Calculated properties

Compound	Symmetry	Case	expt.	Functional	Remark	Result
Au2CoNiSn4	P2/m	(100)-plane biaxial strain: +3%	-	r2SCAN meta-GGA	-	density of states N(E) averaged over approximately E_F ± 0.2 eV 0.486 states/eV per atom; E_strain 19.55 meV atom⁻¹; average in-plane stress (σ_xx + σ_yy)/2 (tensile > 0) 5.289 GPa
PtY2Zn	P4/mmm	(001)-plane biaxial strain: -0.5%	-	GGA-PBE	without LO-TO splitting	highest phonon wavenumber at q = 0 (without LO–TO splitting) 180 1/cm
MoSi4V	F222	-	-	MACE-MPA-0 (machine-learned potential)	without LO-TO splitting	highest phonon wavenumber at q = 0 (without LO–TO splitting) 425 1/cm
ZrSnS4	-	sheet, +1% uniaxial strain in its plane, at right angles to a shortest lattice vector	-	DFT-LDA	-	valence band maximum below the vacuum level 6.63 eV
Pb3STe2	I4/mmm	-	-	GGA-PBEsol	-	atomic volume 31.0 Å³ per atom
KPb2	Fd-3m	-	-	GGA-PBE	-	longitudinal sound speed in the polycrystalline material 2.152 km s⁻¹; polycrystalline shear wave velocity 0.991 km s⁻¹; Debye temperature (elastic) 99.71 K
ordered Hg0.5Zn0.5S0.5Se0.5	R3m	uniaxially strained by -2.4% along [0001]	-	PET-OMAD-S (machine-learned potential)	without LO-TO splitting	highest phonon wavenumber at q = 0 (without LO–TO splitting) 276 1/cm
4H-SnS2	P63mc	+0.8% biaxial strain in the (0001) plane	unstrained SnS2 (4-layer polytype, P63mc): band gap = 2.22 eV (optical absorption)	PBE+D3	-	calculated VBM–CBM gap 0.79 eV
hcp Re	P63/mmc	+1.6% uniaxial strain along [1-100]	-	EAM (force field)	without LO-TO splitting	highest phonon wavenumber at q = 0 (without LO–TO splitting) 249 1/cm
CrF6Rb3	I4/mmm	-	-	MACE-MPA-0 (machine-learned potential)	-	lowest optical phonon frequency at Γ (imaginary shown as negative) -101.5 1/cm
KNbSe3	R3m	-	-	GGA-PBE	-	lowest optical phonon frequency at Γ (imaginary shown as negative) 39.75 1/cm
Ge3Si3N8	P-6	-	-	GGA-PBEsol	doubtful	m_h* (harmonic average over directions) 4.683 m_0
Ag3Co3Sn2	R3m	spins alternating (10-10) planes	-	GGA-PBE	-	ρ_calc 9.645 g cm⁻³; mean nearest-neighbour distance 2.669 Å
ordered ZnSe0.25Te0.75	P3m1	-	-	SevenNet-l3i5 (machine-learned potential)	-	compression modulus 46 GPa
Cd2PtZn	P4/mmm	+2% [001] uniaxial strain, lateral dimensions fixed	-	GGA-PBEsol	-	mean nearest-neighbour distance 2.848 Å; shortest center-to-vertex distance in the Pt coordination polyhedron 2.843 Å; d_max from Pt to its first coordination shell 2.887 Å
SeZn	-	(001)-plane biaxial strain: -1%	unstrained SeZn (F-43m): band gap = 2.8 eV (0 K)	PBEsol0	-	calculated direct gap E_g,dir 2.527 eV
BeCd5S3Se3	P3m1	-	-	GGA-PBEsol	-	formation energy from the elements -0.60 eV/atom
ordered Mg0.75Zn0.25S	Pm-3m	-	-	GW (G0W0@PBE)	doubtful: the step to a band edge, which was taken from another method's bands, may not hold here	calculated VBM–CBM gap 1.09 eV
SSeW	P-6m2	P-6m2 ordering, 35% unlike pairs	-	PBE+D3(BJ)	-	ΔE vs. P3m1 order 0.804 meV atom⁻¹
ordered Si0.5Ge0.5	R-3m	+3% [11-20] uniaxial strain, lateral dimensions fixed	-	PET-MAD-S 1.6 (machine-learned potential)	-	lowest optical phonon frequency at Γ (imaginary shown as negative) 91.65 1/cm
sillimanite (Al2SiO5)	Pnma	-	volume = 10.38 Å³/atom (298 K, diffraction)	MACE-MPA-0+D3(BJ) (machine-learned potential)	-	atomic volume 10.5 Å³ per atom
S8Sn3Zr	R-3m	uniaxially strained by -2% along [0001]	-	GGA-PBE	-	atomic volume 24.1 Å³ per atom
MgZn2O3	Cmc21	-	-	mBJ	doubtful	m_h* (harmonic average over directions) 1.387 m_0
Ge2Si3	C2/m	+2.4% biaxial strain in the (001) plane	-	PET-OMAD-S (machine-learned potential)	-	atomic volume 21.5 Å³ per atom
Ag4Li8Mn	Fmm2	-	-	GGA-PBE	-	atomic volume 16.9 Å³ per atom
BaGe2Si2Zr	Imm2	-	-	GGA-PBEsol	doubtful: it includes the strain energy of another functional's geometry	formation energy from the elements -0.38 eV/atom
YB6	Pm-3m	-	-	PET-MAD-S 1.6 (machine-learned potential)	-	formation energy from the elements -0.48 eV/atom
Mn3NiN	P4/mmm	+1% uniaxial strain along [110]	-	GGA-PBE	-	density of states N(E) averaged over approximately E_F ± 0.2 eV 0.831 states/eV per atom; near-E_F spin polarization 57.46 %; maximum atom-resolved spin moment 3.017 μ_B
ordered In0.5Ga0.5As0.5Sb0.5	P3m1	(0001)-plane biaxial strain: -1.2%	-	GGA-PBE	-	density of states N(E) averaged over approximately E_F ± 0.2 eV 0.125 states/eV per atom; E_strain 2.655 meV atom⁻¹; average in-plane stress (σ_xx + σ_yy)/2 (tensile > 0) -1.148 GPa
Ni2GeSi	Cm	-	-	r2SCAN meta-GGA	doubtful: it includes the strain energy of another functional's geometry	formation energy from the elements -0.35 eV/atom
NV	P6_3/mmc	(0001)-plane biaxial strain: -0.5%	-	DFT-LDA	-	density of states N(E) averaged over approximately E_F ± 0.2 eV 0.376 states/eV per atom; average electron speed at the Fermi level 2.807 10⁵ m/s
cubic CsPbF3	Pm-3m	-0.75% biaxial strain in the (001) plane	-	HSE06@PBE	-	calculated direct gap E_g,dir 3.535 eV